According to r2SCAN, Fe5CoSe6 (P-3m1) has a theoretical energy band gap of 0.00 eV.
According to PBEsol, CrMnSb2 (Pnnm) (lattice parameters set to CrMnAs2 values) has a theoretical energy band gap of 0.00 eV.
According to HSE06@PBE, caesium hexafluorohafnate (P-3m1) has a theoretical energy band gap of 10.04 eV.
According to HSEsol, MgCd4Se2Te3 (I-4m2) has a theoretical energy band gap of 1.54 eV.
At the PBEsol level, cubic potassium tantalum oxide ([110] axis strained by +3%, remaining dimensions unchanged) shows a theoretical energy band gap of 1.96 eV. In the lab, unstrained KTaO3 (Pm-3m) shows a band gap of 3.42 eV.
At the PBEsol level, Sr2Pt5Zn5 (Amm2) (lattice parameters set to Sr2Pt5Cd5 values) shows a theoretical energy band gap of 0.00 eV.
At the PBE level, Pb2BiNbO6 (Pmm2) shows a theoretical energy band gap of 1.35 eV.
According to LDA, cubic lead titanium oxide (P = 10 GPa) has a theoretical energy band gap of 1.39 eV.
At the SCAN level, hexagonal La2O3 (P-3m1) shows a theoretical energy band gap of 4.23 eV. In the lab, La2O3 (P-3m1) shows a band gap of 6.0 eV (indirect, approximate).
At the HSE06@PBE level, SnC (P63mc) (at 4 GPa) shows a theoretical energy band gap of 1.89 eV.
According to rSCAN, Mn3NiN (Pm-3m) has a theoretical energy band gap of 0.00 eV.
According to PBEsol, As3Se2S (P-3m1) (P = 5 GPa) has a theoretical energy band gap of 0.00 eV.
According to optB86b-vdW, AlB3Sb4 (Amm2) (remark: doubtful: the gap is so narrow that the bands may be crossed or inverted) has a theoretical energy band gap of 0.09 eV.
According to r2SCAN+D3(BJ), BaO (P4/nmm) has a theoretical energy band gap of 3.99 eV. When BaO (phase not stated) is measured, the band gap is 3.98 eV (2 K, direct, at X).
According to r2SCAN, SrTi2GeO6 (P4/mmm) (lattice parameters set to SrTi2SnO6 values) has a theoretical energy band gap of 2.31 eV.
According to PBEsol, yttrium monoaluminate (R-3c) ((0001)-plane biaxial strain: +1.5%) has a theoretical energy band gap of 4.84 eV.
At the GFN1-xTB (tight binding) level, SiGeC14 (Imm2) (+3% biaxial strain in the (001) plane) shows a theoretical energy band gap of 2.75 eV.
According to PBE, W3MoO12 (I4mm) ((001)-plane biaxial strain: +1%) has a theoretical energy band gap of 0.30 eV.
At the PBE+D3(BJ) level, Nb2Mo2Se7Te (Pm) shows a theoretical energy band gap of 0.00 eV.
At the TASK level, TiSiO4 (Cmmm) (+1.6% biaxial strain in the (001) plane) shows a theoretical energy band gap of 1.92 eV.
According to rev-vdW-DF2, CdPbTeSe (P-6m2) has a theoretical energy band gap of 0.00 eV.
At the PBE+D3(BJ) level, Sn2GeSe6 (C2/m) (-1.2% biaxial strain in the (001) plane) (remark: doubtful: the gap is so narrow that the bands may be crossed or inverted) shows a theoretical energy band gap of 0.03 eV.
According to B3PW91, elemental sulfur (P3_121) has a theoretical energy band gap of 3.34 eV. Experimentally, S (native sulfur, Fddd) has a band gap of 2.6 eV (approximate).
At the HSE03 level, CdI2-type hafnium(IV) selenide shows a theoretical energy band gap of 0.76 eV. When HfSe2 (P-3m1) is measured, the band gap is 1.0 eV (295 K, scanning tunnelling spectroscopy).
According to HSE06, TiSnSi2O8 (P3) (P3 configuration, 25% heteroatomic pairs) has a theoretical energy band gap of 5.26 eV.
At the PBE level, Zr3NbTi4Si8 (Pmm2) ((010)-plane biaxial strain: +0.8%) shows a theoretical energy band gap of 0.00 eV.
At the r2SCAN level, zinc-blende indium monoantimonide (remark: doubtful: so small a gap may close between the k-points) shows a theoretical energy band gap of 0.02 eV. As measured, InSb (F-43m) has a band gap of 0.18 eV (zincblende, 298 K).
According to LDA, aluminium nitride (Fm-3m) has a theoretical energy band gap of 4.57 eV. In the lab, AlN (hexagonal) shows a band gap of 6.2 eV (300 K, direct).
According to LDA+SOC, bcc elemental iron has a theoretical energy band gap of 0.00 eV. Experiment gives Fe (Im-3m) a band gap of 0 eV (a metal, no gap).
At the HSE06 level, Li2BaMgAsPO8 (P3) shows a theoretical energy band gap of 6.30 eV.
At the LDA level, Cd6SeTe5 (Cm) shows a theoretical energy band gap of 0.38 eV.
At the LDA level, Ni2CuIn3 (Cmmm) (lattice parameters set to Ni2AuIn3 values) shows a theoretical energy band gap of 0.00 eV.